We ran LDA on B3Sb2As (space group Imm2) (-0.75% biaxial strain in the (001) plane) and found that its cell volume per atom is 15.8 Å^3/atom.
When a sheet of ZrSnS4 is calculated with PBE, the direction-averaged hole mass m_h (harmonic mean) is 0.343 m₀.
When CaLa2O6Zr (space group P2_1/c) is calculated with PBEsol, the crystallographic density D_x is 5.854 g/cm³, the mean nearest-neighbour distance is 2.167 Å, the lattice parameter a is 5.758 Å, the b lattice parameter is 5.982 Å, the c-axis lattice parameter is 10.10 Å and the β (conventional cell) is 124.5 deg.
When B2CoPt (space group I-4m2) (with the lattice vectors of FeCoB2) is calculated with LDA, the DOS within ~0.2 eV of E_F is 0.253 states/eV per atom.
We ran GW (G₀W₀@PBEsol) on SSeSn (space group P-3m1) (biaxially strained by -2.4% in the (0001) plane, cell otherwise fixed) and found that its calculated direct band gap is 1.636 eV.
We ran EAM (force field) on Al5Cu6 (space group C2/c) ((001) biaxial strain, ε = +2%) and found that its ΔE vs. the undeformed cell is 4.943 meV atom⁻¹ and its avg. in-plane stress (+ = tension) is 2.499 GPa.
When AsCsTe2 (space group P4/mbm) is calculated with LDA, the DOS within ~0.2 eV of E_F is 0.707 states/eV per atom.
We ran SCAN on PtPdSi (space group F-43m) and found that its DOS within ~0.2 eV of E_F is 0.446 states/eV per atom and its mean Fermi velocity ⟨v_F⟩ is 6.522 10⁵ m/s.
As measured, KLaO2 (R-3m) has a volume of 18.49 Å³/atom (diffraction). We ran MACE-MPA-0 (machine-learned potential) on KLaO2 (space group R-3m) and found that its cell volume per atom is 19.2 Å^3/atom.
We ran PBEsol on MnCoPd3Ni3 (space group P-4m2) (+2% uniaxial strain along [001], other dimensions held) and found that its magnetic moment is 1.08 μB per atom.
When Ge3Ni2Pt2Si (space group Pm) (+1% [001] uniaxial strain) is calculated with PBEsol, the largest Pt–ligand distance in the first coordination shell is 2.926 Å and the mean transverse normal strain is -0.323 %.
When Tl3Al (space group P-6m2) is calculated with PBE (remark: doubtful), the DOS within ~0.2 eV of E_F is 0.386 states/eV per atom and the mean Fermi velocity ⟨v_F⟩ is 8.136 10⁵ m/s.
We ran GLLB-SC on GeSnO3 (space group Amm2) and found that its calculated direct band gap is 3.609 eV.
When CdS2Zn (space group R3m) is calculated with PBEsol, the cell volume per atom is 22.0 Å^3/atom.
When Ni4P4SrZr (space group C2/m) is calculated with r²SCAN (remark: doubtful: it includes the strain energy of another functional's geometry), the ΔE_f is -0.87 eV/atom.
We ran r²SCAN on Cs2GeI6Pb (space group Fm-3m) and found that its cell volume per atom is 46.2 Å^3/atom.